Calculated properties

When nickel substituting for boron in cubic BAs (F-43m) (substituted fraction x = 1/27) is calculated with OFR2 (remark: doubtful), the net spin moment of the cell is 0.183 μB and the largest spin moment on one atom is 0.072 μB.
We ran DD-r2SCANH on indium substituting for zinc (site 4 of 4) in Mg4Zn4S5Se3 (P3m1) (substituted fraction x = 1/12) (remark: doubtful: a missing or small moment may come from starting with too little spin, or none) and found that its calculated widest gap near the Fermi level is 2.637 eV, its calculated gap between filled and empty levels is 0.000 eV, its net spin moment of the cell is 0.000 μB and its largest spin moment on one atom is 0.023 μB.
In the lab, undoped Li3TaO4 (alloy, Fm-3m) shows a band gap of 4.65 eV. When zinc substituting for lithium in Li3TaO4 (I-43m) (substituted fraction x = 1/12) is calculated with HSE06, the calculated widest gap near the Fermi level is 3.561 eV, the calculated gap between filled and empty levels is 1.103 eV, the net spin moment of the cell is 1 μB and the largest spin moment on one atom is 0.198 μB.
When the (001) face of Ca4Sn2N (I41/amd) (14.3 Å thick) is calculated with r2SCAN, the work function is 3.88 eV.
We ran SevenNet-l3i5 (machine-learned potential) on Pt2AuSn6 (P-31m) and found that its lowest optical phonon at the zone centre (negative if imaginary) is 39.03 cm⁻¹.
We ran HSEsol on PbBrI (Pnma) and found that its calculated band gap is 3.30 eV.
We ran r2SCAN on a neutral Fe vacancy in LaMnFeSi2 (I-4m2) (25-atom cell, from the pure elements) (remark: doubtful: the cell may not be fully relaxed) and found that its formation energy is 0.68 eV.
We ran r2SCAN on the (11-20) face of Nb2Ru (P-3m1) (6.7 Å thick) (remark: doubtful) and found that its density of states within about 0.2 eV of the Fermi level is 0.823 states/eV per atom.
We ran r2SCAN on gallium substituting for aluminum in V6MoAl (Amm2) (substituted fraction x = 1/4) and found that its density of states within about 0.4 eV of the Fermi level is 1.061 states/eV per atom.
We ran PBEsol on a thin film exposing the (100) face of BaAg2Ge2 (around 9 angstroms thick, outermost silver swapped out for copper) and found that its work function is 3.55 eV.
We ran PBEsol on the (001) face of CaLa2Pd (Pnma) (9.6 Å thick) and found that its surface energy is 0.86 J/m².
We ran r2SCAN on yttrium substituting for potassium in K2HfTaO6 (Fm-3m) (substituted fraction x = 1/8) and found that its substitution energy is -7.81 eV.